Computed values

formula & symmetry & system & theory & remark & result & measured \\
\hline
Zn7HgSe6Te2 & Amm2 & - & DFT-PBEsol & - & cell volume per atom 24.4 Å3/atom & - \\
Pt4Co2Ge3 & Amm2 & - & DFT-PBE & - & net magnetization 0.18 μ_B/atom & - \\
LiCaHSiO4 & P21 & - & DFT-PBEsol & - & theoretical direct band gap 5.209 eV & - \\
W & Im-3m & +1.5% biaxial strain in the (110) plane, other dimensions held & PET-MAD-S 1.6 (machine-learned potential) & - & ΔE vs. the undeformed cell 11.68 meV atom⁻¹; direction-averaged in-plane stress σip (positive for tension) 7.663 GPa & - \\
Ga4Al4P3As5 & Pm & -1.6% uniaxial strain parallel to [010] & DFT (r2SCAN) & - & directionally averaged hole effective mass (harmonic mean) 0.276 mₑ & - \\
hcp Ir & - & - & DFT-PBEsol & - & cell volume per atom 14.1 Å3/atom & Ir (Fm-3m): volume 14.15 Å³/atom (diffraction) \\
rutile (TiO2) & - & - & DFT (r2SCAN) & doubtful & electron effective mass 0.88 mₑ & TiO2 (anatase, I41/amd): electron mass 1 m_e (approximate) \\
L12 Pt3In & - & +0.8% biaxial strain parallel to (111) & DFT-PBEsol & - & a-axis lattice constant 4.004 Å; ρ_calc 18.11 g/cm³; avg. NN distance rNN 2.817 Å; minimum first-shell coordination distance d_min of In 2.817 Å; longest center-to-vertex distance in the In coordination polyhedron 2.846 Å; out-of-plane strain normal to (111) -0.746 % & unstrained Pt3In (Pm-3m): a = 3.988 Å (diffraction); unstrained Pt3In (yixunite, Pm-3m): density 18.33 g/cm³ \\